| Compound | Symmetry | Case | Functional | Remark | Result | expt. |
|---|---|---|---|---|---|---|
| monoclinic TiIr3O8 | C2/m | at 5 GPa | GGA-PBEsol | - | a-axis lattice constant 8.954 Å; b lattice parameter 6.167 Å; c-axis lattice parameter 4.492 Å; crystal density 10.07 g cm⁻³; mean distance to the closest neighbouring atom 1.942 Å; distance from iridium to the closest atom in its first coordination shell 1.938 Å | - |
| filled skutterudite CaOs4Sb12 | Im-3 | - | GGA-PBE | - | calculated VBM–CBM gap 0.00 eV | - |
| Mg2AsI | R3m | -1.5% biaxial strain in the (0001) plane | GGA-PBEsol | - | volume 30.6 Å^3/atom | - |
| monoclinic WTa2Ge2Si4 | C2 | - | MACE-MPA-0 (machine-learned potential) | - | E_form -0.30 eV atom⁻¹ | - |
| bcc Fe | Im-3m | - | DFT-LDA | - | volume 10.6 Å^3/atom | volume = 11.64 Å³/atom (10 K, diffraction) |
| trigonal Ge2SbAsTe5 | P3m1 | - | HSE | doubtful: the step to a band edge, which was taken from another method's bands, may not hold here | calculated VBM–CBM gap 0.31 eV | - |
| monoclinic IrMoNi2Si4 | Pm | - | r²SCAN | - | density of states within about 0.2 eV of the Fermi energy 0.272 states/eV per atom | - |
| tetragonal La2CoAlO6 | P4/mmm | - | GGA-PBE | - | density of states within about 0.2 eV of the Fermi energy 0.343 states/eV per atom; spin polarisation near the Fermi level -73.17 % | - |
| hexagonal ordered Ba0.5Ca0.5MnO3 | P-6m2 | - | GGA-PBE | - | magnetization M 0.60 Bohr magnetons per atom | - |
| trigonal ordered GaTe0.5Se0.5 | P3m1 | - | PBEsol+D3 | - | C33 33.92 GPa; C44 11.83 GPa | - |
| tetragonal HfFeCoNi | P4mm | - | MACE-MPA-0 (machine-learned potential) | - | wavenumber of the lowest-lying optical phonon at the Brillouin zone centre (negative if imaginary) 112.4 cm-1 | - |
| tetragonal Rb3NbSe4 | I-42m | - | PET-OMat-S (machine-learned potential) | - | E_form -1.05 eV atom⁻¹ | - |
| monoclinic Mn3SSe2 | C2/m | +3% biaxial strain in the (010) plane | LAK | - | maximum site-projected spin moment 4.335 μ_B | - |
| rhombohedral Zr2Nb3C2N3 | R3m | at 12 GPa | CHGNet 0.3.0 (machine-learned potential) | - | volume 11.2 Å^3/atom | - |
| In3GaSe4 | I-42m | on the lattice of In3GaS4 | r²SCAN | - | mean distance to the closest neighbouring atom 2.631 Å; average Se-site bond length (2 nearest neighbors) 2.502 Å | - |
| tetragonal LiMgP | P4/nmm | - | PBE+D3(BJ) | - | E_form -0.77 eV atom⁻¹ | - |